Calculations on Li2TaNbO6 (space group P4/m) with PET-OMat-S (machine-learned potential) yield an elastic constant C44 of 63.35 GPa.
Calculations on PtPb4 (space group Ccce) with PET-MAD-S 1.6 (machine-learned potential) yield an energy of formation of -0.17 eV per atom.
With GFN1-xTB (tight binding), we obtain for α-PbO2-type TiO2 (-1.5% equibiaxial strain in (010)) a volume of 9.0 Å³ per atom. In the lab, unstrained TiO2 (P42/mnm) shows a volume of 10.38 Å³/atom (diffraction).
Calculations on Ag2PbAsI (space group P3m1) ((0001) plane strained biaxially by +1.5%, remaining dimensions unchanged) with MACE-MPA-0 (machine-learned potential) (remark: without LO-TO splitting) yield a top optical phonon of 169 cm⁻¹.